{"formula": "zinc blende ZnS", "case": "(110) in-plane biaxial strain of +0.75%", "xc": "WC", "computed band gap [eV]": 1.96, "experimental value": "unstrained ZnS (zincblende, F-43m): band gap 3.54 eV (300 K, direct)"}
{"formula": "cadmium metastannate", "sg": "R32, #155", "case": "using the ZnSnO₃ cell parameters", "xc": "RPBE", "computed band gap [eV]": 1.09, "experimental value": "unstrained CdSnO3 (Pnma): band gap 3.0 eV (powder)"}
{"formula": "Cd₄SSeTe₂", "sg": "P3m1, #156", "xc": "mBJ", "computed band gap [eV]": 1.39}
{"formula": "ZrBr4", "sg": "P2/c", "case": "+3% biaxial strain in the (001) plane, other dimensions held", "xc": "rev-vdW-DF2", "computed band gap [eV]": 2.77}
{"formula": "MoO3", "sg": "Cmcm", "xc": "rev-vdW-DF2", "remark": "doubtful: the gap is so narrow that the bands may be crossed or inverted", "computed band gap [eV]": 0.06, "experimental value": "MoO3 (orthorhombic, Pnma): band gap 3.03 eV (powder, UV-vis diffuse reflectance)"}
{"formula": "ordered In₀.₈Ga₀.₂P", "sg": "Imm2, #44", "case": "ε_[001] = -2.4%, uniaxial", "xc": "LAK", "computed band gap [eV]": 1.68, "experimental value": "unstrained In0.8Ga0.2P (alloy, F-43m): band gap 1.54 eV (single crystal, 300 K, direct, absorption)"}
{"formula": "In₂GaN₃", "sg": "P3m1, #156", "case": "under +1.5% shear between [11̄00] and [0001]", "xc": "LDA", "remark": "doubtful: the gap is so narrow that the bands may be crossed or inverted", "computed band gap [eV]": 0.13}
{"formula": "PbSn₃O₄", "sg": "Cm, #8", "case": "pressure: 0.5 GPa", "xc": "GLLB-SC", "computed band gap [eV]": 2.49}
{"formula": "MnAg", "sg": "Pm3̄m, #221", "xc": "RPBE", "remark": "not the ground state", "computed band gap [eV]": 0.00}
{"formula": "ilmenite-type magnesium metasilicate", "case": "(0001) in-plane biaxial strain of -1%", "xc": "HSE06", "computed band gap [eV]": 7.83, "experimental value": "unstrained MgSiO3 (enstatite, Pbca): band gap 8.8 eV (300 K, normal-incidence specular reflectance)"}
{"formula": "β-copper(I) tetraiodomercurate(II)", "case": "ε_[110] = +1.2%, uniaxial", "xc": "GFN1-xTB (tight binding)", "computed band gap [eV]": 2.93, "experimental value": "Cu2HgI4 (I-42m): band gap 1.96 eV (film, optical measurement)"}
{"formula": "ordered CdSe₀.₂₅Te₀.₇₅", "sg": "P3m1, #156", "case": "(0001) in-plane biaxial strain of -1%", "xc": "PBEsol", "computed band gap [eV]": 0.29}
{"formula": "W2MoS9", "sg": "Cmmm", "case": "at 1.5 GPa", "xc": "PBE", "computed band gap [eV]": 0.00}
{"formula": "Co₂PdNi", "sg": "Pmmm, #47", "xc": "LDA", "computed band gap [eV]": 0.00}
{"formula": "Zr₅CrN₆", "sg": "Pmmm, #47", "case": "using the Zr₅TiN₆ cell parameters", "xc": "optB88-vdW", "computed band gap [eV]": 0.00}
{"formula": "Sc₃InGa₂N₆", "sg": "P3m1, #156", "xc": "HSE06", "computed band gap [eV]": 2.38}
{"formula": "neodymium orthoferrite", "sg": "Pm3̄m, #221", "case": "pressure: 20 GPa", "xc": "r2SCAN", "remark": "not the ground state", "computed band gap [eV]": 0.00, "experimental value": "NdFeO3 (orthorhombic, Pnma) at ambient pressure: optical gap 2.06 eV"}
{"formula": "ordered GaSe₀.₇₅S₀.₂₅", "sg": "P3m1, #156", "xc": "LDA", "computed band gap [eV]": 0.75}
{"formula": "LuScSi₂O₇", "sg": "C2, #5", "case": "ε_[100] = -2.25%, uniaxial", "xc": "HSE06", "computed band gap [eV]": 6.66}
{"formula": "tin monoxide", "case": "two-dimensional crystal", "xc": "LDA", "computed band gap [eV]": 2.36}
{"formula": "K₅AgS₃", "sg": "P6̄2m, #189", "case": "(0001) in-plane biaxial strain of +1.5%", "xc": "r2SCAN", "computed band gap [eV]": 1.47}
{"formula": "Hf₂VC₃", "sg": "I4/mmm, #139", "xc": "r2SCAN", "computed band gap [eV]": 0.00}
{"formula": "NbWMo", "sg": "P3m1, #156", "case": "pressure: 2 GPa", "xc": "r2SCAN", "computed band gap [eV]": 0.00}
{"formula": "Pb₃F₅I", "sg": "Cmc2₁, #36", "case": "under +1.2% shear between [010] and [100]", "xc": "HSE06@PBE", "computed band gap [eV]": 3.89}